Computed values

formula & space group & system & functional & remark & result & observed \\
\hline
zinc molybdate (ZnMoO4) & P2/c & -1.5% biaxial strain in the (100) plane & r²SCAN & - & average volume per atom 10.7 Å3/atom & unstrained ZnMoO4 (P-1): volume = 14.27 Å³/atom (diffraction) \\
BaPdAgZn & R3m & - & TPSS & - & density of states N(E) averaged over approximately EF ± 0.2 eV 0.434 states/eV per atom; average band velocity magnitude at EF 5.605 10⁵ m/s & - \\
LuZrN2 & R-3m & - & MACE-MPA-0 (machine-learned potential) & - & average volume per atom 12.6 Å3/atom & - \\
Ag2Ga2STe3 & C2 & - & HISS+SOC & - & softest optical mode frequency at q = 0 (negative if unstable) 35.96 1/cm & - \\
YPd2Al & P63/mmc & +1.12% shear strain between [11-20] and [1-100] & r²SCAN & - & mean nearest-neighbor separation 2.686 Å; distance from aluminum to the closest atom in its first coordination shell 2.596 Å; maximum distance from Al to its first-shell neighbors 2.623 Å & - \\
ZnCdSSe & Cm & +1% biaxial strain in the (001) plane & r²SCAN & - & static dielectric constant κ 9.4 & - \\
Fr2NbOF5 & I4mm & -4.5% uniaxial strain along [100], other dimensions held & HSE06 & - & computed Eg 6.20 eV & - \\
cinnabar-type mercury selenide & - & - & r²SCAN & - & bulk modulus B 16 GPa & HgSe (F-43m): bulk modulus = 50 GPa \\
PdAu2Zn2 & R-3m & - & r²SCAN & - & average volume per atom 15.5 Å3/atom & - \\
Rb2Mg2H4ClF & I4/mmm & - & LDA & - & E_form -1.00 eV per atom & - \\
Ba2IrH5 & I4mm & - & r²SCAN & without LO-TO splitting & top zone-centre optical mode 1950 1/cm & - \\
Ir2PdIn2Ga & I4mm & - & vdW-DF-cx & doubtful: it includes the strain energy of another functional's geometry & E_form -0.21 eV per atom & - \\
CsAuBr6 & R-3 & - & PBEsol & doubtful & hole effective mass mh* harmonically averaged over directions 1.725 m_0 & - \\
SrAl2S2Se2 & Cccm & - & PBEsol+D3(BJ) & - & computed Eg 3.23 eV & - \\
β′-TiCu4 & - & - & LDA & - & computed Eg 0.00 eV & - \\
Sc2InAlN4 & P2/m & +3.6% uniaxial strain along [100], other dimensions held & evGW0@PBEsol & - & computed direct gap Eg,dir 2.983 eV & - \\